We ran GGA-PBEsol on hexagonal CsW3O9 (space group P6/mmm) (at 2.5 GPa) and found that its theoretical E_gap is 0.00 eV. When monoclinic Sc2InBN4 (space group P2/m) is calculated with HSE, the theoretical E_gap is 1.38 eV. When monoclinic ordered Y2Hf0.5Zr0.5SiO7 (space group Cm) is calculated with HSEsol, the theoretical E_gap is 6.33 eV. We ran LDA on monoclinic GaAl2N3 (space group Cm) (+1.5% (010) biaxial strain) and found that its theoretical E_gap is 3.17 eV. In the lab, GaAl2N3 (alloy, P63mc) shows a band gap of 4.87 eV (film, optical transmittance and reflectance). We ran HSE06@PBE on GeSiO4 (space group P21/c) and found that its theoretical E_gap is 4.96 eV. We ran GGA-PBE on orthorhombic TiSiO4 (space group Cmmm) (+1% (001) biaxial strain) and found that its theoretical E_gap is 1.13 eV. When cubic La4Al3FeO12 (space group Im-3m) (biaxially strained by +2.4% in the (001) plane, cell otherwise fixed) is calculated with GGA-PBE, the theoretical E_gap is 0.80 eV. When ZnSn3O4 (space group P4mm) (at 3 GPa) is calculated with rVV10, the theoretical E_gap is 0.75 eV. When a sheet of TiSnS4 (+3% uniaxial strain along a shortest lattice vector, other dimensions held) is calculated with GGA-PBEsol (remark: doubtful: the gap is so narrow that the bands may be crossed or inverted), the theoretical E_gap is 0.14 eV. When ScInN2 (space group R-3m) (-2% biaxial strain in the (0001) plane) is calculated with GGA-PBE, the theoretical E_gap is 1.68 eV. When alpha-Ga2O3 (space group R-3c) is calculated with HSE03, the theoretical E_gap is 3.84 eV. When it is measured, the band gap is 5.1 eV (α, corundum). When 1T-Li2MnO2 is calculated with LDA, the theoretical E_gap is 0.65 eV. When Na4Br3Cl (space group Pm-3m) is calculated with HSE, the theoretical E_gap is 5.51 eV. We ran GFN1-xTB (tight binding) on monoclinic ordered Ge0.5Si2.5N4 (space group Pm) (-1.2% (010) biaxial strain) and found that its theoretical E_gap is 4.20 eV. We ran HSE06@PBE on a 2D sheet of ordered GeS1.5Se0.5 (remark: doubtful: the step to a band edge, which was taken from another method's bands, may not hold here) and found that its theoretical E_gap is 0.83 eV. We ran PBE0 on Cu2InAlO4 (space group C2/m) and found that its theoretical E_gap is 2.92 eV.